[DFT (r2SCAN)] LiAlAs2O7 (space group C2, monoclinic): energy of the self-trapped hole level above the valence band maximum = 2.38 eV, STH binding energy = 0.88 eV
[DFT (r2SCAN)] WMo7N12 (space group Cm, monoclinic): density ρ = 8.51 g/cc, cohesive energy Ec = 5.75 eV per atom, electronic DOS g(EF) = 0.05 per eV per atom
[hybrid DFT (HSE06)] NiAs-type MgTe: calculated direct band gap = 2.80 eV [experimental value: MgTe (F-43m): band gap 3.67 eV (2 K)]
[r2SCAN+rVV10] ThTe (space group Pm-3m, cubic): volume per atom = 28.4 Å³/atom [experimental value: volume 27.96 Å³/atom (diffraction)]
[our DFT code (r2SCAN)] GaAs:Zn ([Zn] = 10^20.7 cm⁻³, growth temperature 1000 °C, anion share 0.48) (remark: in holes, at the solubility limit): log10 doping limit (cm⁻³) = 20.74
[DFT (r2SCAN)] AcB2P2O2N5 (space group Pmn21, orthorhombic): volume per atom = 10.0 Å³/atom
[DFT (r2SCAN)] LaReSi (space group P4/nmm, tetragonal): enthalpy of formation = -0.43 eV per atom
[hybrid DFT (HSE06)] Na2HfO3 (space group C2/m, monoclinic): volume per atom = 12.3 Å³/atom
[DFT (r2SCAN)] UAl4 (space group I4/mmm, tetragonal), spin-restricted: density ρ = 6.17 g/cc, cohesive energy Ec = 3.90 eV per atom, electronic DOS g(EF) = 2.117 per eV per atom [experimental value: UAl4 (Imma): density 6 g/cm³ (293 K)]
[DFT (r2SCAN)] M'-LuTaO4 (space group P2/c, monoclinic): total magnetic moment per atom = 0.00 Bohr magnetons per atom
[our DFT code (PBEsol)] Al2O3: α-Al2O3 with 1 Hf added, and 1 Al and 2 O removed, in charge state +1, structure 2afea4: E_rel (start = 0) = -0.33 eV
[r2SCAN+rVV10] LiAlSnSe4 (space group I-4, tetragonal): total magnetic moment per atom = 0.00 Bohr magnetons per atom
[VASP (PBEsol)] Fe Σ5(210) with B: average segregation energy = -2.73 eV per solute, embrittling potency = -1.07 eV per solute, segregation energy E_seg of the most weakly bound solute atom = -2.73 eV, grain boundary expansion = 0.457 Å
[the study of a defect (r2SCAN+rVV10, against HSE06's band edges)] Li4CuCl5 (space group I4/m), interstitial H: defect formation energy at mid-gap under the most favorable growth conditions = 1.70 eV
[r2SCAN+U] Sr2MnFeO6 (space group P4/mmm, tetragonal), neutral missing O atom (v_{O}): ΔM_tot per vacancy = -0.26 μB
[DFT-PBE] AcPt(100) slab (space group Fm-3m, cubic): surface formation energy = 0.61 J/m^2
[DFT (r2SCAN)] spinel-type Li2MoO4: STH binding energy = 0.61 eV, energy of the self-trapped hole level above the valence band maximum = 1.63 eV
[DFT (r2SCAN)] ZrNi4Al8 (space group I4/mmm, tetragonal): volume per atom = 13.7 Å³/atom
[r2SCAN+rVV10] NaAlTe2 (space group I-42d, tetragonal): enthalpy of formation = -0.81 eV per atom
[our DFT code (PBEsol)] MoTe2: monolayer MoTe2 with 1 N, 1 O and 1 H added, and 1 Mo removed, structure 02b780: E_rel (start = 0) = 0.35 eV
[r2SCAN+rVV10] Cs2SnBr2Cl4 (space group I4/mmm, tetragonal): volume per atom = 31.8 Å³/atom
[PET-MAD] ScIr6P4 (space group P-6), (10-10) surface: transition-state energy for CO dissociation (MLIP energies and geometries) = 0.59 eV, machine learning force field (MLFF) energy of nondissociative CO adsorption at MLFF-relaxed geometries = -2.31 eV, dissociative adsorption energy of CO with fragments on neighboring sites, relaxed and evaluated with a machine-learned potential = 0.10 eV
[DD-r2SCANH with spin-orbit coupling] CsAlSiO4 (space group F-43m): bandgap difference (lowest direct − fundamental, DD-r2SCANH) = 0.00 eV
[VASP (PBEsol with hybrid band edges)] solid solution of 10% Ge in Si grown at 600 °C and containing 10^20.22 Ga dopant atoms per cm³ (remark: in holes, at the solubility limit): log10 doping limit (cm⁻³) = 18.68